1. Ca3Au2Bi2 in Cmmm, (131) surface: PBEsol surface energy γ 0.65 J m-2
2. Sc2SiCl2(0001) surface in R-3m: r2SCAN+D4 work function Φ 4.51 eV
3. Ag2InGaSe4(102) surface in I-4: r2SCAN+rVV10 surface energy γ 0.50 J m-2
4. TiMo7(411) surface in Im-3m: r²SCAN surface energy γ 3.33 J m-2
5. Mg2VI6 in C2/m, temperature: 300: r2SCAN+U+rVV10 four-phonon scattering fraction for heat-carrying modes at 300 K from the Boltzmann transport equation with r2SCAN+U 9.0 %, phonon mean free path at 50% cumulative lattice thermal conductivity at 300 K (BTE, r2SCAN+U) 19.2 nm
6. Zr5Ge2Sb2 in Cmcm: r2SCAN+rVV10 frequency shift per unit pressure of the highest Gamma-point phonon 3.26 cm⁻¹ per GPa, Gruneisen parameter of the highest-frequency Gamma-point phonon 1.46, pressure coefficient of the highest-frequency Raman mode 3.39 cm⁻¹ per GPa, lowest Grüneisen coefficient of Brillouin-zone-centre vibrations with frequencies exceeding 50 cm⁻¹ 0.87, bulk modulus under hydrostatic pressure 127 GPa, ω_max(Γ) without LO-TO splitting 284 cm^-1
7. SmRuGe in P4/nmm: r²SCAN phonon-limited resistivity along the most conductive direction at 300 K 54.14 uOhm cm
8. K2PtO2 in Immm: AMSET without the carriers' screening of phonons (r2SCAN's bands fitted to HSE06's, with spin-orbit coupling) μ_h (AMSET, 600 K) 1 cm2/V·s, AMSET power factor S²σ at optimal hole doping at 600 K 3.1 μW/(cm K²), AMSET-predicted Seebeck coefficient α at n_h = 10¹⁹ cm⁻³ and T = 600 K 546 μV/K, ZT_max (p-type, T = 600 K, κ_ph assumed) 0.17, AMSET-calculated p-type mobility at 600 K along the axis with the second-highest mobility 0.0 cm2/V·s, intrinsic hole–polar-phonon scattering rate at 600 K 885.7 per ps
9. VMo2O6 in P4_2/mnm: r2SCAN, with a core hole mean E_B(O 1s) with the core hole included 529.53 eV, range of O 1s core-level binding energies across sites 0.11 eV
10. Ag2GeS3(010) surface in Cmc2_1: r²SCAN surface energy γ 0.28 J m-2
11. rhombohedral Bi2Se3 in R-3m: optB86b-vdW E_f -0.39 eV per atom; vs lab value: formation enthalpy -33.9 kcal/mol (298 K, free-energy function of solid estimated, Knudsen effusion)
12. CaHf3N4 in Cmmm: r²SCAN atomic volume 12.1 Å3/atom
13. Fe2C in Pnnm, (111) surface: r²SCAN work function Φ 4.93 eV
14. magnesium ditantalate in Pnma: HSE06 theoretical min. direct gap 5.14 eV, crystal density 7.52 g cm⁻³, energy relative to competing phases 65 meV/atom; vs lab value: MgTa2O6 (P42/mnm): optical gap 4.28 eV (at an unstated temperature, from the absorption edge in transmission, on a single crystal)
15. Pd13Ge2 in P-1: r2SCAN+rVV10 middle principal plasma frequency normalised by the highest 0.95, solar-weighted absorptance of a planar surface 32 %, visible light transmittance of a film 10 nm thick 25 %, −ε_1/ε_2 at 633 nm 0.55, R(633 nm) 65 %, reflectance difference between polarizations at 633 nm 3 points
16. ZnTeO4 in P2/c, temperature: 300, grain: 20, mass of: Zn, mass: 127.6: Boltzmann equation in PET-MAD, on a structure that the potential relaxed and DFT didn't, with Zn's mass set to 127.6 mean phonon thermal conductivity for 20 nm grains at 300 K from the Boltzmann transport equation with a machine-learned interatomic potential and a modified mass for one atomic species 2.62 W/(m·K)